Simulation summary

rev-vdW-DF2 predicts that tetragonal CsSrBrCl2 (P4mm) has an E_f of -2.43 eV per atom.

MACE-MPA-0+D3(BJ) (machine-learned potential) predicts that monoclinic Sc2TaNbO8 (Cm) has an E_f of -3.28 eV per atom.

DFT (PBE) gives Hf3Mo2WC3N3 (P31m) (remark: doubtful: it includes the strain energy of another functional's geometry) an E_f of -0.58 eV per atom.

SevenNet-l3i5 (machine-learned potential) predicts that trigonal GeCSi2O8 (P3) has an E_f of -1.98 eV per atom.

DFT (PBEsol) predicts that tetragonal ZnSO4 (I-4) (remark: doubtful: it includes the strain energy of another functional's geometry) has an E_f of -1.52 eV per atom. In the lab, ZnSO4 (orthorhombic, Pnma) shows a formation enthalpy of -980 kJ/mol, or -1.69 eV/atom.

PET-OMat-S+D3(BJ) (machine-learned potential) gives orthorhombic GaAl2As3 (Imm2) an E_f of -0.37 eV per atom.

MACE-MPA-0 (machine-learned potential) gives monoclinic Be24HfMn (C2/m) an E_f of -0.10 eV per atom.

DFT-LDA predicts that chalcopyrite CuInSe2 (I-42d) has an E_f of -0.42 eV per atom. When CuInSe2 (I-42d) is measured, the formation enthalpy is -200 kJ/mol, or -0.52 eV/atom.

DFT (PBE) predicts that WMo6C7 (P-6m2) (remark: doubtful: it includes the strain energy of another functional's geometry) has an E_f of -0.20 eV per atom.

DFT (PBEsol) predicts that MoPt2-type VNi2 (remark: doubtful: it includes the strain energy of another functional's geometry) has an E_f of -0.25 eV per atom.

MACE-MPA-0+D3(BJ) (machine-learned potential) gives cubic SnOS (P213) an E_f of -1.07 eV per atom.

r2SCAN meta-GGA predicts that akimotoite (MgSiO3) (R-3) has an E_f of -3.01 eV per atom. In the lab, it shows a formation enthalpy of -1486.6 kJ/mol (ilmenite, 298 K).

PBE+D3(BJ) predicts that monoclinic Mg3ZnSi4O12 (C2) (remark: doubtful: it includes the strain energy of another functional's geometry) has an E_f of -2.53 eV per atom.

DFT (PBE) gives ferroelectric LiTaO3 (R3c) (remark: doubtful: it includes the strain energy of another functional's geometry) an E_f of -2.80 eV per atom. Experiment gives it a formation enthalpy of -1416 kJ/mol (rhombohedral, powder, 298 K, oxide melt solution calorimetry with thermochemical cycle).

PET-MAD-S 1.6 (machine-learned potential) gives K2Au2GeSe4 (Fddd) an E_f of -0.74 eV per atom.

r2SCAN+D3(BJ) gives BiSb3Se2Te4 (Cm) an E_f of -0.24 eV per atom.

WC gives rhombohedral ScInGa2O6 (R3) an E_f of -2.24 eV per atom.

r2SCAN meta-GGA predicts that monoclinic InAl2GaAs3Sb (Cm) has an E_f of -0.43 eV per atom.

DFT (PBEsol) gives TaNb3P4 (Pmm2) an E_f of -1.08 eV per atom.

DFT (PBE) predicts that Ag3Cl2F (I4/mmm) has an E_f of -0.71 eV per atom.

DFT (PBEsol) predicts that BaCaHfZrO6 (I-4) has an E_f of -3.40 eV per atom.

DFT-LDA predicts that hexagonal ordered Sn0.5Ge0.5 (P-6m2) has an E_f of 0.05 eV per atom.

DFT (PBEsol) gives Na3BSe2S (Cc) an E_f of -0.83 eV per atom.

PET-OMAD-S (machine-learned potential) predicts that tetragonal WMoGe2Si2 (P4mm) has an E_f of -0.31 eV per atom.

SevenNet-0+D3(BJ) (machine-learned potential) gives 3R-GaSe an E_f of -0.58 eV per atom. Measurements on GaSe (phase not stated) find a formation enthalpy of -38 kcal/mol, or -0.824 eV/atom (298 K).

PET-OMat-S (machine-learned potential) predicts that tetragonal Ti4CS (I-4m2) has an E_f of -0.67 eV per atom.

SCAN predicts that Ta4NbVC2N4 (P3m1) (remark: doubtful: it includes the strain energy of another functional's geometry) has an E_f of -0.94 eV per atom.

r2SCAN+D4 gives rock-salt LaSb (Fm-3m) an E_f of -1.53 eV per atom. Measurements on LaSb (Fm-3m) find a formation enthalpy of -261.1 kJ/mol (300 K, direct-reaction isoperibol calorimetry).

r2SCAN meta-GGA predicts that tetragonal Ti3Pd5 (P4/mmm) (remark: doubtful: it includes the strain energy of another functional's geometry) has an E_f of -0.64 eV per atom.

SevenNet-0 (machine-learned potential) predicts that tetragonal Sr4HfZr3O12 (P4/m) has an E_f of -3.30 eV per atom.

BLYP predicts that YScInN3 (P3m1) (remark: doubtful: it includes the strain energy of another functional's geometry) has an E_f of -1.25 eV per atom.

DFT (PBEsol) predicts that tetragonal BaNi2As2 (I4/mmm) has an E_f of -0.68 eV per atom.